DFT results

GGA-PBEsol predicts that NbZr3C4 (#221) has a V/N of 12.2 Å³ per atom. As measured, unstrained LaH2 (Fm-3m) has a volume of 15.09 Å³/atom (diffraction). GGA-PBE gives fluorite-type lanthanum dihydride (+3% biaxial strain in the (001) plane) a V/N of 15.5 Å³ per atom. rSCAN predicts that AlIn2N3 (#156) has a calculated minimum direct energy gap of 0.708 eV. In the lab, GaAs (F-43m) at ambient pressure shows a Poisson's ratio of 0.23 and a transverse speed of sound of 3.35 km/s (single crystal, 300 K, piezoelectrically active shear mode). In the lab, GaAs (cubic, F-43m) at ambient pressure shows a longitudinal speed of sound of 5.2 km/s and a Debye temperature of 344 K. GGA-PBEsol predicts that zinc-blende GaAs (F-43m) (at 6 GPa) has a Hill-averaged Poisson ratio of 0.298, a polycrystalline longitudinal elastic wave velocity v_l of 5.255 km s⁻¹, a S-wave velocity of the polycrystalline material of 2.817 km s⁻¹ and an elastic Debye temperature θ_D of 339.1 K. Measurements on MgTiO3 (R-3) find a longitudinal speed of sound of 8.38 km/s (ilmenite structure, polycrystal), a transverse speed of sound of 4.49 km/s (ilmenite structure, polycrystal) and a Debye temperature of 687 K (from elastic constants, from the density and sound velocities measured by Liebermann). GGA-PBEsol predicts that geikielite (magnesium titanium trioxide) has an elastic stiffness coefficient c33 of 270.7 GPa, an elastic stiffness coefficient c44 of 82.38 GPa, a Hill-averaged Poisson ratio of 0.281, a polycrystalline longitudinal elastic wave velocity v_l of 8.688 km s⁻¹, a S-wave velocity of the polycrystalline material of 4.795 km s⁻¹ and an elastic Debye temperature θ_D of 733.5 K. WC predicts that NaPb3 (Pm-3m) has a N(E) within ~0.2 eV of E_F of 0.505 states/eV per atom. GGA-PBEsol gives ordered In0.5Al0.5N (#160) an electron effective mass m* of 0.13 m0. Measurements on LaOCl (P4/nmm) at ambient pressure find a volume of 19.47 Å³/atom (293 K, diffraction). PET-MAD-S 1.6 (machine-learned potential) predicts that LaOCl (P4/nmm) (at 1.5 GPa) has a V/N of 19.1 Å³ per atom. HSEsol predicts that TiSiC2 (#115) (remark: doubtful: the step to a band edge, which was taken from another method's bands, may not hold here) has a calculated minimum direct energy gap of 1.505 eV. Measurements on VB2 (P6/mmm) find a bulk modulus of 286 GPa. GGA-PBEsol gives AlB2-type vanadium diboride (#191) a bulk modulus K of 300 GPa. In experiments on InP (F-43m), the thermal conductivity is 68 W/(m K) (cubic, 300 K). GGA-PBEsol predicts that indium monophosphide has an average lattice thermal conductivity at 300 K of 66.46 W/mK and a mean κ_lat of the monoisotopic crystal at T = 300 K of 67.20 W/mK. SCAN gives RhNaRb2F6 (#225) an electron effective mass m* of 1.99 m0.